Simulation summary

KScHf2O6 in P4/mmm | SevenNet-l3i5 (machine-learned potential) | energy of formation: -2.97 eV per atom
ZrSiGe2 in P3m1 | GGA-PBE | energy of formation: 0.19 eV per atom
ordered W₀.₅Mo₀.₅S₂ in P6̄m2, No. 187, -1.5% biaxial strain parallel to (0001) | PBE+D3(BJ) | strain normal to the (0001) plane: 0.521 %
CuPt-ordered GaP₀.₅As₀.₅, +1.5% biaxial (112̄0) strain at constant perpendicular cell length | GFN1-xTB (tight binding) (remark: without LO-TO splitting) | top optical phonon: 286 cm⁻¹
NbTaNa₂O₆ in R3̄, No. 148, -1% strain applied along the [0001] axis | GGA-PBE | mean transverse strain: 0.257 %
NiBrI in R3m, No. 160 | GGA-PBE | theoretical band gap: 0.49 eV
Hf2Co12P7 in P-6, no spin | GGA-PBEsol | theoretical band gap: 0.00 eV
BaTeSe in Fmmm, No. 69, -1% biaxial strain parallel to (010) | GLLB-SC | theoretical smallest direct gap: 1.826 eV
Ti5WC3 in Cm | PET-MAD-S 1.6 (machine-learned potential) | lowest optical phonon at the zone centre (negative if imaginary): 141.4 cm⁻¹
SnTiS₄ in Imma, No. 74, -1% strain applied along the [100] axis | GGA-PBE | longest distance from Ti to its first shell of neighbours: 2.499 Å | mean transverse strain: 0.203 %
alpha-GeSe in Pnma, -3% uniaxial strain along [001] | MS2 | theoretical smallest direct gap: 0.830 eV [measured: unstrained GeSe (orthorhombic layered, Pnma): smallest direct gap = 1.21 eV (300 K, photoreflectance)]
cubic TaKO₃, +1.6% biaxial strain parallel to (111) | GW (G0W0@LDA) | theoretical band gap: 3.43 eV [measured: unstrained TaKO3 (Pm-3m): band gap = 3.5 eV (powder, diffuse reflectance)]
MgZn2S3 in Cm, Cm order | HSEsol (remark: doubtful: it includes the strain energy of another functional's geometry) | energy relative to the Imm2 order: 3.472 meV/atom
In7P3Sb4 in R3m | PW91 | volume: 32.4 Å³ per atom
CrLiCsO₄ in F4̄3m, No. 216, +3% biaxial (111) strain at constant perpendicular cell length | HSEsol | theoretical smallest direct gap: 4.147 eV
TiZrHf₂N₄ in Pmm2, No. 25 | HSE | theoretical band gap: 0.00 eV
Pt₂Si₃C₃Sn₂ in P3m1, No. 156, +2.4% biaxial strain parallel to (112̄0) | optB86b-vdW | density of states within about 0.2 eV of the Fermi level: 0.305 states/eV per atom
ScGaSi2O7 in C2 | SevenNet-l3i5 (machine-learned potential) (remark: without LO-TO splitting) | top optical phonon: 1091 cm⁻¹
orthorhombic GeTe, [001]–[010] shear strain: +6.75% | DFT-LDA | theoretical smallest direct gap: 0.423 eV
Fe₂CdB₂O₇ in R3̄c, No. 167 | PBE+U | lattice constant a: 4.989 Å | lattice constant c: 47.88 Å
W₂NbZrN₄ in Pmm2, No. 25, -1.5% biaxial (001) strain at constant perpendicular cell length | r²SCAN | density of states within about 0.2 eV of the Fermi level: 0.227 states/eV per atom | mean in-plane stress, positive in tension: -13.07 GPa
BiSb₃Se₄Te₂ in Pm, No. 6 | TPSS | mean electron mass: 0.12 electron masses
WReS2Te2 in P-6m2 | PBE+D3(BJ) | energy of formation: -0.19 eV per atom
SiSn in P63/mmc | PET-OMAD-S (machine-learned potential) | energy of formation: 0.32 eV per atom